[DFT (PBE)] MgGeP2 in I-42d: calculated band gap E_g = 1.43 eV [expt.: MgGeP2 (sphalerite, F-43m): band gap = 2.0 eV]
[rev-vdW-DF2] PbHgS2 in R3m: theoretical density = 6.402 g cm⁻³, average nearest-neighbor distance ⟨d_NN⟩ = 2.645 Å, length of lattice vector a = 4.247 Å, length of lattice vector c = 23.51 Å, average Hg-site bond length (4 nearest neighbors) = 2.591 Å
[Tersoff (force field)] SiO2 in Pna21, [001] axis strained uniaxially by +3.6%: atomic volume = 16.0 Å³ per atom [expt.: unstrained SiO2 (P3221): volume = 12.56 Å³/atom (diffraction)]
[DFT (PBEsol)] GaBNSb in P3m1: heat of formation = 0.06 eV per atom
[RPBE] hcp Y in P63/mmc: density of states N(E) averaged over approximately E_F ± 0.2 eV = 1.978 states/eV per atom, Fermi-surface average of v_F = 2.587 10⁵ m/s, Drude plasma energy ħω_p averaged over directions = 3.941 eV, bare in-plane plasma frequency ω_p,ab = 3.285 eV, Drude plasma frequency for light polarized along c = 5.000 eV, orientation-averaged ρλ product = 10.38 10⁻¹⁶ Ω m²
[DFT (PBE)] defect chalcopyrite CdGa2S4 in I-4: heat of formation = -0.68 eV per atom
[rVV10] SnPbGe2Se4 in Pm, +2.25% biaxial strain in the (001) plane (remark: doubtful): conduction-band effective mass = 0.27 m0
[DFT-LDA] Ni6GaSn in P-6m2, +1.2% biaxial strain in the (0001) plane: atomic volume = 11.6 Å³ per atom
[SevenNet-0 (machine-learned potential)] tetragonal MgF2, [100] axis strained uniaxially by -1.5%: elastic strain energy = 0.636 meV/atom, uniaxial normal stress (compression negative) = -1.196 GPa
[DFT (PBE)] Ge2Si in I4/mmm: Fermi-surface average of v_F = 11.19 10⁵ m/s, relative total energy (Cmcm phase taken as zero) = 379.6 meV/atom
[DFT (PBE)] In2GaAlN4 in P3m1: heat of formation = -0.32 eV per atom
[DFT (PBEsol)] BaMg2Bi2 in P-3m1: atomic volume = 33.3 Å³ per atom [expt.: volume = 33.63 Å³/atom (diffraction)]